DFT results

intermetallic Pd4Au3Bi (space group #139), (114)-oriented surface by r2SCAN+rVV10 → surface energy σ 1.43 J m-2
As15CF79O (space group #8) by rev-vdW-DF2 → crystal density 3.02 g cm⁻³, formation energy with respect to competing phases 21 meV per atom
Ba4H6Lu3NaO6 (space group #229) by DFT (r2SCAN) → atomic volume 15.7 Å³ per atom
Ca2GaAlO5 (space group Ima2) by DFT (r2SCAN) → calculated bandgap energy 3.44 eV
Ag2AlCd2O12V3 (space group #9), (11-1)-oriented surface by DFT-PBEsol (remark: perhaps lowered by a distortion) → surface energy σ 0.60 J m-2
yttrium gallium oxide Y3GaO6 (space group #36) by hybrid DFT (HSE06) → calculated minimum direct energy gap 5.57 eV, calculated band gap with SOC 5.45 eV; vs experimental value: band gap 5.49 eV (powder, UV-visible absorption)
Al14In16P32SiZn (space group #1), (10-1)-oriented surface by r2SCAN+rVV10 → surface energy σ 0.99 J m-2
BrCuH6N2 (space group #15) by r2SCAN+rVV10 → atomic volume 10.9 Å³ per atom; vs experimental value: volume 11.30 Å³/atom (100 K, diffraction)
Ag2Nb3O9 (space group P1) by DFT (r2SCAN) → calculated bandgap energy 0.00 eV
AgCu3O4 (space group P2/m) by DFT (r2SCAN) → formation enthalpy -0.62 eV per atom
Br2Cd2Sb (space group #4) by DFT (r2SCAN) → bulk modulus K 25 GPa
scandium zirconium sulfide Sc2Zr3S9 (space group #12) by DFT (r2SCAN) → average surface energy of the equilibrium crystal shape 0.40 J m-2, fraction of the Wulff shape covered by the predominant {hkl} family 42 %, flatness of the Wulff polyhedron 2.49, equilibrium crystal shape (ECS) elongation 1.01, ECS sphericity 0.79, energy of formation of a 5 nm nanocrystal -1.838 eV per atom
GeSi2 (space group #187) by PET-MAD, in a cluster expansion on structures that the potential relaxed and DFT didn't → anti-site defect concentration at T = 1000 K (MLIP-trained CE) 66.7 %, chemical ordering energy from a cluster expansion fitted to a machine-learning potential -5 meV per atom
Ni3Si (space group P63/mmc) by DFT (r2SCAN) → current spin polarization (I_maj − I_min)/(I_maj + I_min) 0.00 %, minimum directional plasma frequency 3.45 eV, maximum plasma frequency over all directions 5.73 eV, ρ0λ 11.2 10⁻¹⁶ Ω m², ρ0λ along the optimal transport axis 6.3 10⁻¹⁶ Ω m², (ρλ)_max (worst axis) 18.4 10⁻¹⁶ Ω m²
rubidium calcium cadmium fluoride Rb2CaCdF6 (space group #127) by DFT (r2SCAN) → magnetization M 0.00 μB per atom
yttrium zirconium vanadium oxide YZr2VO8 (space group #82) by DFT (r2SCAN) → magnetization M 0.00 μB per atom
potassium mercury indium sulfide K3HgInS4 (space group #19) by DFT (r2SCAN) → crystal density 3.57 g cm⁻³, formation energy with respect to competing phases 23 meV per atom, cohesive energy (E_coh) 2.97 eV per atom
intermetallic Mg2Zn (space group #194), (10-11)-oriented surface by DFT (r2SCAN) → electron work function 3.67 eV
indium tin bismuth telluride In4SnBi2Te (space group #8) by r2SCAN+rVV10 → crystal density 8.03 g cm⁻³, formation energy with respect to competing phases 62 meV per atom, cohesive energy (E_coh) 2.77 eV per atom, DOS(EF) 0.40 per eV per atom
niobium rhenium antimonide Nb3Re2Sb2 (space group #139) by DFT (r2SCAN) → crystal density 10.36 g cm⁻³, formation energy with respect to competing phases 158 meV per atom, cohesive energy (E_coh) 5.82 eV per atom, DOS(EF) 0.70 per eV per atom
Nb9As4S8 (space group P-62m) by B3LYP → calculated bandgap energy 0.00 eV
indium titanium oxide In2Ti5O11 (space group #2) by r2SCAN+U+rVV10 → crystal density 3.58 g cm⁻³
Ba3Ag2Sc2O5Te2 (space group I4/mmm) by DFT (r2SCAN) → shear elastic modulus 41 GPa, E-modulus 105 GPa
RhPt6Ge (space group Cmcm) by DFT (r2SCAN) → atomic volume 15.5 Å³ per atom
Ge6SbSc2Te12Y (space group #12) by r2SCAN+rVV10 → crystal density 5.75 g cm⁻³, formation energy with respect to competing phases 46 meV per atom, cohesive energy (E_coh) 3.71 eV per atom
rubidium gadolinium scandium oxide Rb3Gd2ScO6 (space group #12) by r2SCAN+rVV10 → shear elastic modulus 54 GPa, E-modulus 136 GPa
intermetallic Sc4Rh3Sn (space group #123), (112)-oriented surface by RPBE → NH adsorption energy using the revised PBE functional of Hammer, Hansen and Nørskov -0.96 eV, NH2 adsorption energy using the revised PBE functional of Hammer, Hansen and Nørskov -1.09 eV, ΔE_NH* − ΔE_NH2* calculated with RPBE 0.13 eV
L11 CuPt by DFT (r2SCAN) → atomic volume 13.6 Å³ per atom
sodium dysprosium technetium oxide Na2DyTcO6 (space group #14) by DFT (r2SCAN) (remark: 4f levels left out) → calculated bandgap energy 1.33 eV
La6AgSb5 (space group C2/m), (131) surface by DFT (r2SCAN) → electron work function 3.31 eV
Cu2Nb2SSe3 (space group #14), nonmagnetic calculation by r2SCAN+rVV10 → atomic volume 17.9 Å³ per atom
Ge2LiRbS6Y2 (space group #11) by r2SCAN+rVV10 → bulk modulus K 27 GPa